Simulation summary

compound & space group & case & functional & cell volume per atom [Å3/atom] & lab value \\
\hline
Pt$_3$NiGeSi$_3$ & No. 6 & at a pressure of 8 GPa & DFT-PBE & 14 & - \\
Hf$_3$Zr$_3$CN$_5$ & No. 10 & - & DFT-PBEsol & 12 & - \\
Gd$_2$Rh$_3$Al$_9$ & No. 63 & - & PBE+U & 17 & - \\
39R-silicon carbide & - & - & DFT-PBEsol & 10 & SiC (P3m1): volume = 10.34 Å³/atom (diffraction) \\
CrNi$_3$ & No. 166 & ε$_{biax}$ = -3.6% in the (0001) plane & PET-OMat-S (machine-learned potential) & 10 & - \\
rock-salt silver fluoride & - & - & PBE+D3 & 16 & volume = 14.89 Å³/atom (diffraction) \\
HfZr$_3$O$_8$ & No. 71 & - & MACE-MPA-0 (machine-learned potential) & 13 & - \\
InBP$_2$ & No. 160 & ε$_{biax}$ = +1.2% in the (0001) plane & PET-MAD-S 1.6 (machine-learned potential) & 18 & - \\
CdAl & No. 221 & - & DFT (LDA) & 19 & - \\
manganese telluride & No. 194 & ε$_{biax}$ = +2.4% in the (0001) plane & DFT-PBEsol & 23 & unstrained MnTe (Fm-3m): volume = 26.73 Å³/atom (diffraction) \\
Zn$_5$Se$_4$Te & No. 119 & ε$_{biax}$ = +2% in the (100) plane & Stillinger-Weber (force field) & 25 & - \\
LaGa$_2$ & No. 191 & - & revPBE+D3(BJ) & 23 & volume = 23.72 Å³/atom (293 K, diffraction) \\
Zr$_2$TiWSi$_4$ & No. 25 & - & DFT-PBEsol & 16 & - \\
germanium nitride & No. 159 & ε$_{biax}$ = +3% in the (0001) plane & PET-MAD-S 1.6 (machine-learned potential) & 13 & - \\
SnGe$_3$O$_8$ & No. 47 & - & SevenNet-0 (machine-learned potential) & 10 & - \\
MgCuPCl & No. 119 & - & PET-MAD-S 1.6 (machine-learned potential) & 18 & - \\